Computed values

1. luzonite Cu3AsS4, point defect In(Cu) (site 1 of 2), 1 out of 12: r²SCAN+D4 substitution energy 0.3 eV
2. wurtzite InSb, point defect Cd(In), x_Cd = 4.17%: SG4 calculated gap between filled and empty levels 0.000 eV
3. Be3CdZn3S7 (R3m), neutral S vacancy (site 6 of 7), 42-atom cell, from the pure elements: r²SCAN defect formation energy 1.4 eV
4. Al4CN2O (I-42m), neutral C vacancy, 40-atom cell, from the pure elements: AM05 (remark: doubtful: it includes the strain energy of another functional's geometry) defect formation energy 3.6 eV
5. Y2Al3Si2 (C2/m, no. 12): mBEEF density of states within about 0.4 eV of the Fermi level 0.268 states/eV per atom
6. FeZn6 (Fm-3m, no. 225), point defect Ni(Fe), 1 out of 4: PBEsol+DMFT largest lasting moment of a d shell in the paramagnet 0.489 μB, largest instantaneous moment of a d shell 1.732 μB
7. Ca2MoWO8 (P2/c, no. 13): GGA-PBEsol energy of formation -2.7 eV/atom
8. (100) La5Ga2 surface (Ibam, no. 72), 7.9 Å slab: GGA-PBEsol density of states within about 0.2 eV of the Fermi level 1.521 states/eV per atom
9. (11-20) TiZnGa surface (P6_3/mmc, no. 194), 4.2 Å slab: GGA-PBEsol work function 4.6 eV
10. (110) MgScZrIr surface (F-43m, no. 216), 18.8 Å slab: r²SCAN+D3(BJ)-ATM calculated band gap 0.0 eV
11. (100) Ti2Co surface (I4/mcm, no. 140), 8.7 Å slab: PET-MAD-S 1.6 (machine-learned potential) surface energy 2.4 J/m2
12. Ba3MgFe2O9 (P-3m1, no. 164), neutral point defect v(O) (next to 2 Fe), supercell of 30 atoms: r²SCAN mean outward shift of the defect site's first shell of neighbours 0.195 Å, largest shift of a host atom 0.237 Å
13. In4P3As (P3m1), neutral P-on-As antisite, 32-atom cell: RS-DDH calculated widest gap near the Fermi level 0.983 eV, calculated gap between filled and empty levels 0.983 eV
14. (11-20) CaPuO4 surface (R-3m, no. 166), 5.8 Å slab: GGA-PBEsol largest spin moment on one atom 2.602 μB
15. CoAuAgSn2 (P3m1), neutral Au vacancy, 30-atom cell, from the pure elements: HSE06 (remark: doubtful: it includes the strain energy of another functional's geometry) defect formation energy 0.1 eV
16. (100) BiSO surface (I4/mmm, no. 139), 7.8 Å slab: HSE06 electron affinity 3.3 eV
17. In3GaPSb3 (R3m), neutral Ga interstitial, 32-atom cell: HSE06 density of states within about 0.4 eV of the Fermi level 0.132 states/eV per atom
18. NaBa4CuC2O10 (I-42m), neutral C vacancy, 36-atom cell, from the pure elements: HSE06 defect formation energy 7.0 eV
19. MgPb3S2Se2 (R-3m), (10-10) surface, 5.9 Å film: GGA-PBEsol electron affinity 4.1 eV
20. CaTiF6 (C2/m): GGA-PBEsol calculated band gap 4.9 eV
21. (110) Rb2VF2Cl4 surface (C2/m, no. 12), 16.8 Å slab: HSE06 net moment 0.1 μB/atom
22. W2Mo2Ir3Pt (Pmm2), neutral Ir vacancy (site 3 of 3), 32-atom cell: HSE06 density of states within about 0.4 eV of the Fermi level 0.465 states/eV per atom
23. Ga2Al2P3Sb (C2), neutral Sb-on-Al antisite, 32-atom cell: r²SCAN mean outward shift of the defect site's first shell of neighbours 0.208 Å, largest shift of a host atom 0.480 Å
24. Ta2WCu, (110) film, about 9 Å thick, with Rh for the outermost Cu: LDA density of states within about 0.2 eV of the Fermi level 0.773 states/eV per atom
25. (110) Sc5FeZn4 surface (P4/mmm, no. 123), 9.1 Å slab: HSE12 (remark: doubtful) work function 3.8 eV
26. V2O5 (P-1, no. 2): GGA-PBEsol (remark: doubtful: it relaxed to a cell whose proportions differ from the given one's by over 8%) volume 13 Å³/atom; vs measured: V2O5 (Pmmn): volume 12.91 Å³/atom (diffraction)
27. Nb3VGa2C2 (P3m1, no. 156): mBEEF density of states within about 0.2 eV of the Fermi level 0.481 states/eV per atom
28. Ti2Cr2AlC3 MAX phase, point defect Hf(Ti), x_Hf = 25%: MS0 density of states within about 0.4 eV of the Fermi level 0.361 states/eV per atom, spin polarisation near the Fermi level 36.20 %, net spin moment of the cell 7.87 μB, largest spin moment on one atom 2.060 μB
29. Pt2CuAl (P4/mmm, no. 123), point defect Sn(Pt), 1 out of 16: r²SCAN lattice constant a 3.950 Å, lattice constant c 3.590 Å, mean distance from the doped site to its 12 nearest neighbours 2.769 Å, change in volume per atom 1.855 %
30. VRuCoGa (P4mm, no. 99): MVS density of states within about 0.2 eV of the Fermi level 0.608 states/eV per atom, mean Fermi velocity 1.896 10⁵ m/s, spin polarisation near the Fermi level 81.10 %, largest spin moment on one atom 1.064 μB
31. Ti5CuNi2 (I4/mmm, no. 139): r²SCAN shear modulus (Hill average) 22.26 GPa, Young's modulus (Hill average) 63.51 GPa, Poisson's ratio (Hill average) 0.427, longitudinal speed of sound in a polycrystal 5.338 km/s, transverse speed of sound in a polycrystal 1.908 km/s, elastic Debye temperature 266.1 K
32. CoAl11 (P-3m1, no. 164), neutral point defect v(Al) (site 4 of 6), supercell size: 48 atoms, chemical potential limit: Co-rich: GGA-PBEsol defect formation energy 0.6 eV